Simulation summary

Task: estimate the PET-MAD-S 1.6 (machine-learned potential) result for trigonal In3PAs2 (P3m1).
Answer: volume 27.5 Å3/atom

Task: estimate the DFT (PBE) result for orthorhombic VPtNi (Imm2).
Answer: volume 13.1 Å3/atom

Task: estimate the MACE-MPA-0 (machine-learned potential) result for monoclinic KH2OCl3 (Pc).
Answer: volume 24.0 Å3/atom

Task: estimate the Tersoff (force field) result for diamond cubic Si (Fd-3m).
Answer: volume 20.0 Å3/atom
When it is measured, the volume is 20.02 Å³/atom (diffraction).

Q: What does PET-MAD-S 1.6 (machine-learned potential) give for tetragonal BaSr2Sc2S6 (I4mm)?
A: The volume is 26.3 Å3/atom.

Task: estimate the PET-OMat-S+D3(BJ) (machine-learned potential) result for 2H-WSSe.
Answer: volume 18.7 Å3/atom

Task: estimate the PET-OMAD-S (machine-learned potential) result for SnGe3 (Fmm2).
Answer: volume 27.1 Å3/atom

Q: What does MACE-MPA-0+D3(BJ) (machine-learned potential) give for SnGeO4 (I41md)?
A: The volume is 11.0 Å3/atom.

Task: estimate the DFT (PBEsol) result for monoclinic PdAs2 (C2/c).
Answer: volume 19.5 Å3/atom
Experimentally, PdAs2 (Pa-3) has a volume of 17.81 Å³/atom (diffraction).

Q: What does PBE+D3(BJ) give for tetragonal ZnIn2Te4 (I-42m)?
A: The volume is 33.8 Å3/atom.

Q: What does r2SCAN meta-GGA give for SnSi2 (I-4m2)?
A: The volume is 24.6 Å3/atom.

Task: estimate the r2SCAN+rVV10 result for Hf2Se3S (P-3m1).
Answer: volume 24.5 Å3/atom

Task: estimate the AM05 result for cubic ordered CsI0.25Br0.75 (Im-3m).
Answer: volume 42.3 Å3/atom

Q: What does DFT (PBEsol) give for Si2CGe (P63mc)?
A: The volume is 15.2 Å3/atom.

Task: estimate the MACE-MPA-0 (machine-learned potential) result for alpha-FeSO4.
Answer: volume 12.3 Å3/atom
As measured, FeSO4 (Pnma) has a volume of 11.81 Å³/atom (293 K, diffraction).

Q: What does r2SCAN+D3(BJ) give for monoclinic In6Ga2Te3Se5 (Pm)?
A: The volume is 30.7 Å3/atom.